DFT results

We ran r²SCAN on Ni8Li in I4/mmm and found that its elastic constant C13 is 137.9 GPa, its elastic constant C33 is 249.1 GPa, its elastic constant C44 is 129.2 GPa, its largest spin moment on one atom is 0.742 μB, its Poisson's ratio (Hill average) is 0.280 and its longitudinal speed of sound in a polycrystal is 5.944 km/s.

When Ca2MnN3 in P-1 is calculated with PET-OMat-S (machine-learned potential), the lowest optical phonon at the zone centre (negative if imaginary) is 123.8 cm⁻¹.

We ran PET-OMat-S (machine-learned potential) on PtTlSe in C2/m and found that its formation energy is -0.4 eV per atom.

We ran MS1 on NbFeAs in P-62m (remark: not the ground state; doubtful: it relaxed to a cell whose proportions differ from the given one's by over 8%) and found that its net magnetic moment is 0.7 μB per atom.

We ran HSE06+BSE on SOCl2 in P21/c (pressurized to 1 GPa) and found that its binding energy of the lowest direct exciton is 2.084 eV, its energy of the lowest bright exciton is 2.972 eV and its refractive index at 589 nm with excitons is 1.954.

We ran GW (G0W0 from r2SCAN) on C10H6S2 in P-1 (pressurized to 1.5 GPa) and found that its theoretical smallest direct gap is 4.184 eV.

When InGa7Te2Se6 in P3m1 (+2.4% (0001) biaxial strain, out-of-plane dimension fixed) is calculated with rev-vdW-DF2, the energy relative to the unstrained cell is 8.472 meV/atom and the mean in-plane stress, positive in tension is 2.069 GPa.

When MgBr2 in Fm-3m is calculated with r2SCAN+D3(BJ), the volume is 26 Å³ per atom.

When CuI2 in C2/m is calculated with rev-vdW-DF2, the mean distance from the I site to its 2 nearest neighbours is 2.620 Å.

We ran LDA on Kr in Fm-3m and found that its onset of strong absorption (10 per μm) is 7.591 eV, its reflectance at 589 nm is 5.262 %, its refractive index at 589 nm is 1.595, its extinction coefficient at 589 nm is 0.000, its refractive index at 193 nm is 1.810 and its extinction coefficient at 193 nm is 0.000. In experiments on Kr (solid, Fm-3m), the refractive index is 1.346 (at 546.1 nm, solid at the triple point).

When RuCu2Al4 in Cmmm is calculated with GGA-PBEsol (remark: without LO-TO splitting), the highest zone-center phonon frequency is 384 cm⁻¹.

When Y2LaScS6 in C2/m is calculated with r²SCAN, the theoretical band gap is 1.1 eV.

We ran r²SCAN on Hf3Nb2Pt in Cmmm and found that its formation energy is -0.4 eV per atom.

When YNiSi in I41md is calculated with SevenNet-0 (machine-learned potential), the elastic constant C44 is 29.66 GPa, the Poisson's ratio (Hill average) is 0.374, the longitudinal speed of sound in a polycrystal is 5.049 km/s, the transverse speed of sound in a polycrystal is 2.268 km/s and the elastic Debye temperature is 290.0 K.

We ran GGA-PBEsol on BaMgBi2 in I4/mmm and found that its lowest optical phonon at the zone centre (negative if imaginary) is -49.76 cm⁻¹.

When MgZnBi4Se8 in R3m is calculated with MACE-MPA-0 (machine-learned potential), the formation energy is -0.5 eV per atom.

We ran GGA-PBEsol on Cs3AlF6 in I4/m and found that its volume is 20 Å³ per atom. When Cs3AlF6 (Fm-3m) is measured, the volume is 20.26 Å³/atom (diffraction).

We ran r2SCAN+D3(BJ) on Pt2S3Te in Pm and found that its lattice constant a is 5.191 Å, its lattice constant b is 3.663 Å, its lattice constant c is 6.354 Å, its density is 8.439 g/cm³ and its mean distance to the nearest neighbour is 2.432 Å.

When Y2FeC in Immm ((001) in-plane biaxial strain of -1%) is calculated with PBEsol+DMFT, the largest lasting moment of a d shell in the paramagnet is 0.646 μB, the largest instantaneous moment of a d shell is 1.854 μB and the mass enhancement of the quasiparticles is 1.584.

When CaLaCd in I4mm is calculated with SevenNet-l3i5 (machine-learned potential) (remark: doubtful: it relaxed to a cell whose proportions differ from the given one's by over 8%), the lowest optical phonon at the zone centre (negative if imaginary) is 83.41 cm⁻¹.

We ran SCAN+rVV10 on BaMo2O4 in Imma and found that its volume is 14 Å³ per atom.

We ran HSE on MgCoZn4O6 in P3 (remark: doubtful: it includes the strain energy of another functional's geometry) and found that its formation energy is -1.8 eV per atom.

When ZrSi3CGe3 in P3m1 is calculated with rSCAN (remark: doubtful: it includes the strain energy of another functional's geometry), the formation energy is 0.0 eV per atom.

When In5GaSb6 in P3m1 is calculated with PET-OMAD-S (machine-learned potential) (remark: without LO-TO splitting), the highest zone-center phonon frequency is 196 cm⁻¹.

When MgHg2S3 in Cm (Cm ordered phase) is calculated with SevenNet-l3i5 (machine-learned potential), the formation energy is -0.5 eV per atom.

We ran r2SCAN+rVV10 on PtTaF6 in C2/m and found that its shortest distance from Pt to its first shell of neighbours is 2.173 Å and its longest distance from Pt to its first shell of neighbours is 2.173 Å.

When Cs2MnF6 in P-3m1 (+1% biaxial strain in the (0001) plane) is calculated with GGA-PBEsol, the volume is 18 Å³ per atom.

We ran r2SCAN+rVV10 on C10H8ClN3 in P-1 (remark: doubtful: it includes the strain energy of another functional's geometry) and found that its formation energy is -0.1 eV per atom.

When CSe2 in P42/mnm is calculated with vdW-DF, the theoretical band gap is 2.6 eV.

When V6MoFe in P4/mmm ((001) in-plane biaxial strain of +2.4%) is calculated with r²SCAN, the volume is 13 Å³ per atom.

We ran Stillinger-Weber (force field) on CdHgSSe in R3m and found that its volume is 26 Å³ per atom.

We ran GGA-PBEsol on ZnV2Se4 in C2/m ((001) in-plane biaxial strain of +1.5%) and found that its density of states within about 0.2 eV of the Fermi level is 0.496 states/eV per atom, its energy relative to the unstrained cell is 3.065 meV/atom and its mean in-plane stress, positive in tension is 2.020 GPa.